rutile TiO2 (P42/mnm); r2SCAN+U; formation energy per atom -3.3 eV per atom [experiment: formation enthalpy = -943.9 kJ/mol (298 K, CODATA review of thermochemical data)]
Al₂Zn₂Se₅ (C2); HSEsol; formation energy per atom -0.9 eV per atom
rock-salt hafnium monocarbide (Fm3̄m), nonmagnetic calculation; r2SCAN; formation energy per atom -1.1 eV per atom [experiment: HfC (NaCl-type, Fm-3m): formation enthalpy = -208 kJ/mol]
ZnCrO4 (I-4); r2SCAN+rVV10; formation energy per atom -1.7 eV per atom
RbY3F10 (Fm-3m); r2SCAN+rVV10; formation energy per atom -4.4 eV per atom
LuHO (Pnma); r2SCAN; formation energy per atom -2.4 eV per atom
V₇TiAg₇EuO₈F₃₂ (P1); r2SCAN; formation energy per atom -2.6 eV per atom
K2NiF4-type Ba2RuO4 (I4/mmm); r2SCAN; formation energy per atom -2.3 eV per atom
LaCu3S3 (Pnma); HSE06+D3; formation energy per atom -1.1 eV per atom
diboron triselenide (Cc); r2SCAN; formation energy per atom -0.1 eV per atom
Dy2Si9B36C (Cm); r2SCAN; formation energy per atom -0.2 eV per atom
HfGa₅MnY₁₇O₃₆ (Cm); r2SCAN; formation energy per atom -3.4 eV per atom
rock-salt YP (Fm-3m); r2SCAN; formation energy per atom -1.9 eV per atom [experiment: formation enthalpy = -73.7 kcal/mol (NaCl type)]
Sc₃Ag₄YS₈ (P3m1); r2SCAN; formation energy per atom -1.5 eV per atom
calcium silicon nitride (I4̄2d); r2SCAN; formation energy per atom -1.4 eV per atom
Sn₃NiAs₄ (I4̄2m); r2SCAN+rVV10; formation energy per atom -0.1 eV per atom